[r2SCAN+rVV10] monoclinic Co3In3P4 (space group P21/m): cell volume per atom = 16.4 Å³ per atom
[r²SCAN] cubic ordered Hf0.75Ti0.25C (space group Pm-3m): net magnetic moment μ = 0.00 μB per atom
[r²SCAN] orthorhombic triberyllium dinitride (space group Cmc21): E_f = -1.00 eV/atom [measured: Be3N2 (Ia-3): formation enthalpy -588.5 kJ/mol (298 K)]
[r²SCAN] trigonal SnAt2 (space group P-3m1), (0001) slab: E_vac − E_VBM = 5.62 eV
[r²SCAN] SrCoO2 (space group Pmn21): maximum magnetic moment on an individual atom = 2.33 μB, saturation magnetisation μ_0M_s = 0.00 T, energy gain of the FM state over the most stable alternative spin configuration = -70.2 meV per magnetic atom
[r²SCAN] orthorhombic ZrTi2Nb (space group Pbcm): cell volume per atom = 19.0 Å³ per atom
[r²SCAN] orthorhombic YFeAl2 (space group Cmcm): net magnetic moment μ = 0.53 μB per atom
[r²SCAN] trigonal dichromium tritelluride (space group P-31c): E_f = -0.46 eV/atom
[r²SCAN] monoclinic Cs3LiAg2Bi2 (space group C2/m): density = 5.43 g cm⁻³, E_hull (compound itself excluded from the hull) = 11 meV atom⁻¹, E_coh = 2.17 eV/atom
[r²SCAN] Ba3RhAs3 (space group Cmce): net magnetic moment μ = 0.00 μB per atom
[HSE] hexagonal TiIrP (space group P63mc): theoretical electronic band gap = 0.06 eV
[r²SCAN] orthorhombic Ir2OsO6 (space group Pbcn): density = 11.71 g cm⁻³, E_hull (compound itself excluded from the hull) = 104 meV atom⁻¹, E_coh = 5.29 eV/atom, DOS at EF = 0.51 per eV per atom
[r²SCAN] SrCdAlF7 (space group P21/c): density = 4.86 g cm⁻³, E_hull (compound itself excluded from the hull) = 12 meV atom⁻¹, E_coh = 4.84 eV/atom
[r²SCAN] trigonal MgAl2Se4 (space group P-3m1): density = 3.79 g cm⁻³, E_hull (compound itself excluded from the hull) = 27 meV atom⁻¹, E_coh = 3.86 eV/atom
[r²SCAN] orthorhombic YGa3Ge (space group Pnma): net magnetic moment μ = 0.00 μB per atom
[r²SCAN] tetragonal CsPt2Al (space group I-42d): net magnetic moment μ = 0.00 μB per atom
[r²SCAN] CoS (space group Pa-3): net magnetic moment μ = 0.00 μB per atom
[PBEsol+DMFT at 600 K with a fixed double counting] trigonal FePd2Al3 (space group P-3m1), double counting: fixed, bands: pbesol, kelvin: 600: magnetic-ion contribution to the states at the poorer edge of the DMFT gap (0 if there is no gap or a wide band sets it) = 0.00 %
[r²SCAN] tetragonal Fe2PdAg (space group P4/mmm) (remark: the magnetic order is undecided): net magnetic moment μ = 1.50 μB per atom
[r²SCAN] monoclinic ScOsO4 (space group P2/c): density = 7.28 g cm⁻³, E_hull (compound itself excluded from the hull) = 35 meV atom⁻¹, E_coh = 6.15 eV/atom
[r2SCAN+rVV10] orthorhombic YAlAs2 (space group Amm2): maximum magnetic moment on an individual atom = 0.27 μB, saturation magnetisation μ_0M_s = 0.00 T, absolute value of the spin polarization at EF = 0.00 %, energy gain of the FM state over the most stable alternative spin configuration = -79 meV per magnetic atom
[HSE06+D3] triclinic PdTe7O15 (space group P1): E_f = -0.89 eV/atom
[r²SCAN] orthorhombic magnesium selenide (space group Pnma): bulk modulus = 25 GPa [measured: MgSe (Fm-3m): bulk modulus 62.8 GPa (powder, energy-dispersive X-ray diffraction under pressure)]
[r²SCAN] tetragonal Y3MoN5 (space group P4/nmm): density = 5.21 g cm⁻³, E_hull (compound itself excluded from the hull) = 40 meV atom⁻¹, E_coh = 6.11 eV/atom
[r²SCAN] orthorhombic Ti7B12 (space group Immm): cell volume per atom = 8.9 Å³ per atom
[PBEsol+DMFT at 600 K, paramagnetic] orthorhombic RuOs2O6 (space group Pbcn): DMFT mass enhancement = 1.10, Sommerfeld parameter γ per f.u. in dynamical mean-field theory (DMFT) = 9.8 mJ/(mol K²), maximum instantaneous local moment along a single axis (DMFT) = 1.36 μB, largest dynamically screened local magnetic moment along a single axis in the paramagnetic phase (DMFT) = 0.20 μB, paramagnetic DMFT band gap = 0.0 eV
[r²SCAN] monoclinic Ba3YWAs5 (space group P21/c): density = 5.42 g cm⁻³, E_hull (compound itself excluded from the hull) = 114 meV atom⁻¹, E_coh = 4.35 eV/atom
[r²SCAN] orthorhombic Ga5Si (space group Pmma): cell volume per atom = 18.4 Å³ per atom
[PBEsol+DMFT at 600 K with a fixed double counting, paramagnetic] cubic Nb6Co9Sb8 (space group F-43m), double counting: fixed, bands: pbesol, kelvin: 600: paramagnetic DMFT band gap = 0.0 eV, largest dynamically screened local magnetic moment along a single axis in the paramagnetic phase (DMFT) = 1.90 μB, maximum instantaneous local moment along a single axis (DMFT) = 2.01 μB
[r²SCAN] PdZnP2 (space group Pca21), (001) surface: surface energy = 0.65 J/m^2
[r2SCAN+rVV10] tetragonal CdIn2PbAs4 (space group I-42m): cell volume per atom = 28.8 Å³ per atom
[r2SCAN+rVV10] monoclinic GeTaS4 (space group P2/m): maximum magnetic moment on an individual atom = 0.33 μB, saturation magnetisation μ_0M_s = 0.00 T, absolute value of the spin polarization at EF = 0.00 %, energy gain of the FM state over the most stable alternative spin configuration = -25 meV per magnetic atom